First-principles data

Crystal & Symmetry & lab value & Theory & Remark & Result \\
\hline
Tl5NdS4 & #12 & - & HSEsol & - & density 7.38 g/cm³; energy above competing phases 17 meV/atom \\
ScV2O6 & Cm & - & r2SCAN+U with independent particles and r2SCAN+U's gap, where absorption reaches 1 per μm & by direct transitions alone, 0.05 eV above the indirect gap & photon energy at which absorption reaches 1 per μm 0.70 eV \\
chalcopyrite AgGaSe2 & I-42d & volume = 24.42 Å³/atom (diffraction) & DFT (r2SCAN) & - & volume 25 Å³ per atom \\
Ag2BeSnSe4 & #121 & - & hybrid DFT (HSE06) & - & density-of-states mass of the holes in HSE06 0.42 mₑ; complexity factor of the holes in HSE06 0.7; hole mass in HSE06, in the lightest direction 0.48 mₑ; hole mass in HSE06, in the heaviest direction 0.63 mₑ; least vertical distance from the holes' band to the next, near its edge, in HSE06 0.14 eV; assured complexity factor of the holes in HSE06 0.7 \\